Crystal; Symmetry; Case; Method; Result; observed
VO2; P4/nmm; -; r2SCAN; formation energy per atom -2.50 eV atom⁻¹; V2O4 (α, P21/c): formation enthalpy = -341.1 kcal/mol (298 K)
Rb3MgAu10; Cmmm, no. 65; -; r2SCAN; formation energy per atom -0.23 eV atom⁻¹; -
LiMgSn2Ta3WO16; P1, no. 1; -; r2SCAN; average volume per atom 11.4 Å3/atom; -
TiSnF6; P-43m, no. 215; -; r2SCAN; average volume per atom 20.1 Å3/atom; -
HgZn2Si3As6; Fdd2; (132) surface; r2SCAN; surface formation energy 0.71 J m-2; -
Lu2Y2ScGe3; R-3m; -; r2SCAN; "density 7.07 g/cm^3; signed distance to the hull of all other phases (positive above) 21 meV/atom; cohesive energy (E_coh) 4.96 eV atom⁻¹; electronic DOS g(E_F) 0.48 per eV per atom"; -
Mg4MnTe5; I-4; -; r²SCAN+rVV10; "interband spacing to the next-higher band at the electron band edge 0.19 eV; smallest energy separation to the next band among states near the valence band maximum 0.00 eV; hole effective mass in the lightest direction 0.94 mₑ; m_h* along the heaviest direction 0.95 mₑ; splitting between the spin-up and spin-down valence band maxima 0.60 eV; separation ΔE between the top valence band and the next lower band at the hole band edge 0.00 eV"; -
cubic GeTe; -; -; r²SCAN+rVV10; "density 6.33 g/cm^3; signed distance to the hull of all other phases (positive above) 49 meV/atom; cohesive energy (E_coh) 3.30 eV atom⁻¹"; "density = 5.97 g/cm³ (NaCl type, solid at the melting point); GeTe (R3m): cohesive energy = 589 kJ/mol (heats of formation)"
Ga3O4; P6_3mc, no. 186; -; r2SCAN; bulk modulus B 135 GPa; -
Sr6Ag3Te8; R-3m, no. 166; -; r2SCAN; "density 5.29 g/cm^3; signed distance to the hull of all other phases (positive above) 48 meV/atom; cohesive energy (E_coh) 3.63 eV atom⁻¹; electronic DOS g(E_F) 0.36 per eV per atom"; -
Lu3TaV7SiO24; P1, no. 1; -; HSE06; average volume per atom 11.5 Å3/atom; -
RbSeS; P-1, no. 2; -; r²SCAN+rVV10; bulk modulus B 15 GPa; -
LaZr2N4(110) surface; Pnma, no. 62; -; r2SCAN; ionisation energy 3.10 eV; -
Cu2RhSiS4(101) surface; I-42m, no. 121; -; r2SCAN; ΔE_ads of undissociated H2 at the r²SCAN level -0.36 eV; -
Ti9C6Bi2; Cm, no. 8; -; r2SCAN; average volume per atom 14.1 Å3/atom; -
hexagonal diamond Si; P6_3/mmc, no. 194; -; HSE06; calculated bandgap energy 0.97 eV; band gap = 1.2 eV (4-layer polytype, optical transmission)